r2SCAN meta-GGA predicts that monoclinic FeAsS (P21/c) (at 4.5 GPa) has a volume of 13.8 Å³ per atom. As measured, FeAsS (P21/c) at ambient pressure has a volume of 14.62 Å³/atom (diffraction).